{"formula": "tetragonal NiFeB2", "sg": "I-4m2", "case": "ε_biax = -4.5% in the (110) plane", "xc": "MACE-MPA-0 (machine-learned potential)", "cell volume per atom [Å³ per atom]": 7.4}
{"formula": "tetragonal ordered In0.75Ga0.25As0.5Sb0.5", "sg": "P-4m2", "xc": "PET-OMAD-S (machine-learned potential)", "Hill shear modulus [GPa]": 23.56, "Hill-averaged Young's modulus [GPa]": 60.75, "C11 [GPa]": 85.12, "C12 [GPa]": 21.17, "C13 [GPa]": 37.89, "C33 [GPa]": 68.41}
{"formula": "hexagonal Al9Co2Eu", "sg": "P6/mmm", "case": "external pressure of 15 GPa", "xc": "DFT-PBE", "remark": "doubtful", "near-Fermi-level density of states (DOS, window half-width ≈ 0.4 eV) [states/eV per atom]": 0.453, "spin polarisation near the Fermi level [%]": 56.56}
{"formula": "hexagonal SnCuPd2", "sg": "P-6m2", "xc": "PET-OMat-S (machine-learned potential)", "lowest optical phonon frequency at Γ (imaginary shown as negative) [cm⁻¹]": 128.1}
{"formula": "trigonal GaB2N2P", "sg": "P3m1", "xc": "DFT-PBEsol", "C13 [GPa]": 83.56, "C33 [GPa]": 530.2, "C44 [GPa]": 130.9, "Hill-averaged Poisson ratio": 0.253, "empirical Vickers hardness estimate [GPa]": 18.69, "polycrystalline longitudinal sound velocity [km/s]": 9.327}
{"formula": "tetragonal ordered AlP0.5As0.5", "sg": "P-4m2", "xc": "hybrid DFT (HSE06)", "calculated Eg [eV]": 1.92}
{"formula": "corundum-type Ga2O3", "xc": "DFT-PBEsol", "relative total energy (C2/m phase taken as zero) [meV/atom]": 8.69}
{"formula": "orthorhombic AlB3N4", "sg": "Imm2", "case": "external pressure of 2 GPa", "xc": "r2SCAN+D3(BJ)-ATM", "remark": "doubtful", "directionally averaged hole effective mass (harmonic mean) [m0]": 1.135}
{"formula": "cassiterite (SnO2)", "xc": "GLLB-SC", "calculated Eg [eV]": 3.02, "measured": "band gap = 3.3 eV (powder, diffuse-reflectance absorption edge)"}
{"formula": "monoclinic ReWP4", "sg": "Cm", "xc": "DFT-PBE", "cell volume per atom [Å³ per atom]": 14.7}
{"formula": "rhombohedral ordered Mg0.5Zn0.5SnO3", "sg": "R3", "case": "ε_biax = -2% in the (0001) plane", "xc": "PBE+D3", "cell volume per atom [Å³ per atom]": 11.5}
{"formula": "cubic ordered Ba0.5Sr0.5Hf0.5Ti0.5O3", "sg": "F-43m", "xc": "DFT-PBE", "static εr": 135.8}
{"formula": "orthorhombic Pt2VSi3", "sg": "Pmc21", "xc": "DFT (r2SCAN)", "cell volume per atom [Å³ per atom]": 14.3}
{"formula": "orthorhombic ordered Pt2Ge0.75Si0.25", "sg": "Pmm2", "xc": "DFT-PBEsol", "E_f [eV atom⁻¹]": -0.31}
{"formula": "V6GeGa", "sg": "Pm-3", "xc": "DFT-PBE", "total magnetic moment per atom [μB/atom]": 0.21}
{"formula": "tetragonal ordered K0.5Na0.5TaS3", "sg": "P4/mmm", "case": "external pressure of 8 GPa", "xc": "r2SCAN+D3(BJ)", "remark": "doubtful", "near-Fermi-level density of states (DOS, window half-width ≈ 0.2 eV) [states/eV per atom]": 0.254}
{"formula": "trigonal ordered Ga0.5Al0.5N", "sg": "P3m1", "case": "under biaxial strain of +2.25% in the (0001) plane, other dimensions fixed", "xc": "GW (G0W0@PBE)", "calculated Eg [eV]": 3.49}
{"formula": "trigonal MoSiC2", "sg": "P3m1", "xc": "PET-OMat-S (machine-learned potential)", "E_f [eV atom⁻¹]": 0.28}
{"formula": "Pb2BiTaO6", "sg": "Fm-3m", "xc": "DFT (LDA)", "cell volume per atom [Å³ per atom]": 14.9}
{"formula": "rhombohedral ordered Mg0.2Zn0.8O", "sg": "R3m", "xc": "rigid-ion Morse (force field)", "lowest optical phonon frequency at Γ (imaginary shown as negative) [cm⁻¹]": 54.66}
{"formula": "Ag2CeAs2", "sg": "P-3m1", "case": "-1.5% biaxial strain in the (10-10) plane", "xc": "DFT-PBE", "calculated smallest direct gap [eV]": 0.470}
{"formula": "hexagonal Mo3TiTe8", "sg": "P-6m2", "xc": "rVV10", "lowest optical phonon frequency at Γ (imaginary shown as negative) [cm⁻¹]": 14.90}
{"formula": "monoclinic GeSn2S3Se3", "sg": "Cm", "case": "lattice parameters set to ZrSn2S3Se3 values", "xc": "hybrid DFT (HSE06)", "calculated Eg [eV]": 1.39}
{"formula": "monoclinic ordered Hf0.5Zr0.5SiO4", "sg": "Pm", "xc": "DFT-PBE", "cell volume per atom [Å³ per atom]": 11.1}